Computed values

Within WC, hexagonal KCaCO3F (P-6m2, #187) (-2.4% (0001) biaxial strain) is found to have a volume per atom of 13.6 Å3/atom. Experiment gives unstrained KCaCO3F (P-6m2) a volume of 14.34 Å³/atom (295 K, diffraction).

Within DFT (PBEsol), orthorhombic Ni10Zn3Si3 (Amm2, #38) (+1.5% (010) biaxial strain) is found to have a longest center-to-vertex distance in the Ni coordination polyhedron of 2.752 angstrom and a perpendicular strain ε⊥ along the (010) normal of -2.234 %.

Within DFT (PBE), monoclinic Mo2CoS4 (C2/m, #12) (-2.25% (010) biaxial strain) is found to have a lattice parameter a of 12.11 angstrom, a lattice constant b of 3.251 angstrom, a lattice parameter c of 5.787 angstrom, a ρ_calc of 6.084 g cm⁻³, a ⟨dNN⟩ of 2.306 angstrom and a shortest Mo–neighbor distance in the first coordination shell of 2.360 angstrom. In the lab, Mo2CoS4 (C2/m) shows a = 13.091, b = 3.277, c = 5.897 Å (diffraction, on the paper's own axes).

Within AM05, tetragonal Sr2TiNbO6 (P4/mmm, #123) is found to have a volume per atom of 12.5 Å3/atom.

Within PET-OMat-S+D3(BJ) (machine-learned potential), hexagonal In2SeS (P-6m2, #187) is found to have a Voigt–Reuss–Hill shear modulus of 16.10 GPa, a Young's modulus (Voigt–Reuss–Hill average) of 41.20 GPa, a second-order elastic constant C11 of 70.94 GPa, a second-order elastic constant C12 of 27.01 GPa, a second-order elastic constant C13 of 13.80 GPa and a second-order elastic constant C33 of 42.42 GPa.

orthorhombic lead chloride (ε_[100] = +0.8%, uniaxial) was studied in r2SCAN meta-GGA, where its E_strained − E_unstrained equals 0.144 meV atom⁻¹ and its applied uniaxial stress (σ > 0 for tension) equals 0.221 GPa.

trigonal Pb2Si3C3Sn2 (P3m1, #156) was studied in DFT-LDA, where its computed band gap Eg equals 0.00 eV.

Sr2MnFeO6 (P4/mmm) was studied in r2SCAN meta-GGA, where its D(E) averaged from about 0.2 eV below to about 0.2 eV above EF equals 0.099 states/eV per atom, its spin polarisation in the vicinity of the Fermi level equals 65.77 % and its max. atomic spin moment ms equals 3.278 μ_B.

Within DFT (PBE), orthorhombic Mn3IrGe (P2_12_12_1, #19) is found to have a formation energy of -0.11 eV per atom.

monoclinic Hf6CN5 (C2/m, #12) was studied in DFT (PBEsol) (remark: doubtful: it includes the strain energy of another functional's geometry), where its formation energy equals -1.83 eV per atom.

monoclinic Bi4SeS5 (P2_1/m, #11) was studied in DFT (PBEsol), where its average electron effective mass equals 0.42 m0.

orthorhombic HfZrW2Cr2 (Imm2, #44) was studied in DFT (PBEsol), where its formation energy equals -0.09 eV per atom.

PtAg3 (Pm-3m) (+2.25% biaxial strain in the (001) plane, other dimensions held) was studied in EAM (force field) (remark: without LO-TO splitting), where its ω_max(Γ) equals 176 cm^-1.

Within PET-OMat-S (machine-learned potential), cubic ScTaMo4 (F-43m, #216) is found to have a B0 of 197 GPa.

Within DFT (PBE), alpha-boron (shear strain of +2.4% between the [1-100] and [0001] directions) (remark: doubtful) is found to have an average electron effective mass of 0.71 m0. As measured, unstrained B (β-rhombohedral, R-3m) has an electron mass of 4.5 m_e.

Within DFT (PBEsol), tetragonal Sr2PbTiO6 (P4mm, #99) is found to have a direction-averaged hole mass mh (harmonic mean) of 1.443 m0.

Within PW91, hexagonal YMn6Sn6 (Y166) (P6/mmm, #191) (ε_[0001] = +2.4%, uniaxial) is found to have a computed band gap Eg of 0.00 eV.

Within DFT (PBEsol), cubic diamond (carbon) (at 2 gigapascals) (remark: without LO-TO splitting) is found to have an ω_max(Γ) of 1310 cm^-1. Experimentally, C (diamond, Fd-3m) at ambient pressure has a highest zone-centre phonon of 1332 cm⁻¹ (single crystal, Raman).

Ag4AsF (R-3m) was studied in DFT (PBEsol), where its volume per atom equals 16.6 Å3/atom.

Within DFT (PBEsol), Ni2PAs (Amm2) (Amm2 order with 39% unlike pairs) is found to have a D(E) averaged from about 0.4 eV below to about 0.4 eV above EF of 0.531 states/eV per atom.

Within PBE+D3(BJ), tetragonal LuOI (lutetium oxyiodide) (P4/nmm, #129) (-1% (001) biaxial strain) is found to have an E_strained − E_unstrained of 2.485 meV atom⁻¹ and a half-trace of the in-plane stress tensor (compression negative) of -1.693 GPa.

LiInC12 (P6/mmm) was studied in r2SCAN meta-GGA (remark: doubtful: it relaxed to a cell whose proportions differ from the given one's by over 8%), where its formation energy equals -0.03 eV per atom.

orthorhombic NaGe3P3 (Pmc2_1, #26) (-1% (001) biaxial strain) was studied in PET-OMat-S+D3(BJ) (machine-learned potential), where its volume per atom equals 21.5 Å3/atom. As measured, unstrained NaGe3P3 (Pmc21) has a volume of 22.51 Å³/atom (93 K, diffraction).

Within r²SCAN+D3(BJ), monoclinic W2Mo2S7Se (Pm, #6) (-1.6% (001) biaxial strain) is found to have a computed band gap Eg of 1.08 eV.

Within DFT (PBE), rhombohedral CdZn4S4Se (R3m, #160) is found to have a computed direct gap Eg,dir of 0.692 eV.

Within HSE06 hybrid DFT, monoclinic In3AlN4 (C2/m, #12) is found to have a computed direct gap Eg,dir of 2.258 eV.

orthorhombic ZrTi2Si2Ge (Cmmm, #65) (ε = +1.5% along [100], all other strain components zero) was studied in rev-vdW-DF2, where its D(E) averaged from about 0.2 eV below to about 0.2 eV above EF equals 0.553 states/eV per atom, its E_strained − E_unstrained equals 2.481 meV atom⁻¹ and its applied uniaxial stress (σ > 0 for tension) equals 3.152 GPa.

Within DFT-LDA, cubic Cu (copper) (Fm-3m, #225) (-0.8% (001) biaxial strain) is found to have a volume per atom of 11.0 Å3/atom. As measured, unstrained Cu (Fm-3m) has a volume of 11.49 Å³/atom (180 K, diffraction).

Within PET-OMAD-S (machine-learned potential), AuScSTe (R3m) is found to have a formation energy of -0.70 eV per atom.

Within DFT (PBE), cubic KInSn (F-43m, #216) is found to have a Voigt–Reuss–Hill shear modulus of 11.90 GPa, a Young's modulus (Voigt–Reuss–Hill average) of 30.21 GPa, a second-order elastic constant C11 of 45.19 GPa, a second-order elastic constant C12 of 10.21 GPa, a second-order elastic constant C44 of 9.15 GPa and an isotropic Poisson ratio (VRH) of 0.270.

rhombohedral Li2Cl3 (R-3c, #167) was studied in DFT (PBEsol), where its formation energy equals -1.30 eV per atom.

monoclinic CdMg5Te6 (C2, #5) (ε_[010] = -1%, uniaxial) was studied in HSE06@PBE, where its computed band gap Eg equals 0.94 eV.